First-principles data

Task: estimate the PET-OMat-S (machine-learned potential) result for a neutral N monovacancy (next to 3 Ti and 3 Zr) in HfZrTiN3 (P3m1) (24-atom cell, from the pure elements).
Answer: E_f 3.0 eV

Task: estimate the DFT (PBE) result for a (100) film of TiSi (about 10 Å thick, with C for the outermost Si).
Answer: density of states within about 0.2 eV of the Fermi energy 0.552 states/eV per atom

Q: What does DFT (PBEsol) give for a sheet of SbAsO4?
A: The ionisation energy is 6.7 eV.

Q: What does DFT (PBE) give for the (110) facet of InAlAsSb (P2221) (8.8 Å film)?
A: The CBM depth below vacuum is 3.8 eV.

Task: estimate the HSE06@PBE result for the (110) surface of zinc-blende GaAs (F-43m) (8.2 Å film).
Answer: computed energy band gap 1.7 eV
In the lab, bulk GaAs (zincblende, F-43m) shows a band gap of 1.42 eV (300 K, spectroscopic ellipsometry).

Q: What does DFT (PBE) give for a (010) film of Ti2GaSi (about 10 Å thick (on the ordered crystal's own axes), with Ge for the outermost Ga)?
A: The vacuum work function is 4.1 eV.

Task: estimate the DFT (PBEsol) result for Ge2Sb2Se2Te2S (Cm) (remark: doubtful: it includes the strain energy of another functional's geometry).
Answer: excess enthalpy over a mechanical mixture of Cm Ge2Sb2Se2Te3 and Cm Ge2Sb2Se2S3 26.52 meV atom⁻¹

Task: estimate the HSE06@PBE result for the (010) facet of M'-type YTaO4 (5.5 Å film).
Answer: computed energy band gap 6.6 eV
In experiments on YTaO4 (P2/c), the optical gap is 5.1 eV (at an unstated temperature, from absorption and luminescence, on a powder).

Q: What does r2SCAN meta-GGA give for Si substituting for Sb in Mg6GaSb (Pmm2) (1 in 4)?
A: The ΔE_sub is 0.7 eV.

Task: estimate the optB88-vdW result for TaNb5N6 (P-6m2) (remark: doubtful: it includes the strain energy of another functional's geometry).
Answer: heat of formation -1.3 eV per atom

Q: What does r2SCAN meta-GGA give for a two-dimensional structure of Bi2Sb2S3Te3 (remark: doubtful)?
A: The ionisation energy is 6.2 eV.

Task: estimate the optB88-vdW result for neutral Cu in an interstitial position in SnGeO2 (P4/nmm) (32-atom cell, from the pure elements) (remark: doubtful: it includes the strain energy of another functional's geometry).
Answer: E_f 2.5 eV

Q: What does PET-OMAD-S (machine-learned potential) give for the (11-20) facet of SnGeSTe (R3m) (8.2 Å film)?
A: The surface energy γ is 0.3 J/m².

Q: What does DFT (PBE) give for YInN2 (P4/mmm) (remark: doubtful: it includes the strain energy of another functional's geometry)?
A: The heat of formation is -0.7 eV per atom.

Q: What does DFT (PBE) give for a sheet of α-GeSe (Pnma) (2 layers)?
A: The ionisation energy is 4.5 eV.
In experiments on GeSe (orthorhombic (GeS-type, Pnma)), the ionisation energy is 5.47 eV (photoemission).

Task: estimate the DFT (PBEsol) result for a neutral Si monovacancy in TiSiO4 (Cmmm) (24-atom cell) (remark: doubtful: the moment doesn't fit the electron count, so bands are partly filled on this k-mesh).
Answer: net spin magnetization integrated over the cell 3.659 μB and largest single-site spin moment (m_max) 0.752 μB

Task: estimate the PET-OMAD-S (machine-learned potential) result for the (0001) surface of hcp Ru (P63/mmc) (8.5 Å film).
Answer: surface energy γ 2.8 J/m²

Task: estimate the r2SCAN meta-GGA result for HfMoCN (P3m1).
Answer: cell parameter a 2.991 angstrom and lattice parameter c 5.762 angstrom

Task: estimate the RPBE result for a neutral N vacancy (next to 3 Mo and 3 V) in VMo3N4 (P-3m1) (32-atom cell, from the pure elements) (remark: doubtful: it includes the strain energy of another functional's geometry).
Answer: E_f 1.6 eV

Q: What does r2SCAN meta-GGA give for the (11-20) facet of AlB2-type ZrB2 (9.4 Å film)?
A: The computed energy band gap is 0.0 eV.

Q: What does DFT (PBEsol) give for the (110) surface of Pt2Mo-type MoNi2 (Immm) (6.3 Å film)?
A: The density of states within about 0.2 eV of the Fermi energy is 0.870 states/eV per atom.

Q: What does TPSS give for a neutral N interstitial in beta-Ge3N4 (P63/m) (28-atom cell)?
A: The computed max. energy gap near EF is 0.628 eV and the computed E_LUMO − E_HOMO is 0.628 eV.

Q: What does PBE+D3(BJ) give for Al4SbAs3 (P-43m)?
A: The heat of formation is -0.3 eV per atom.

Task: estimate the DFT (PBEsol) result for MgMn6Sn5Ge (P6mm).
Answer: cell volume per atom 16 Å³ per atom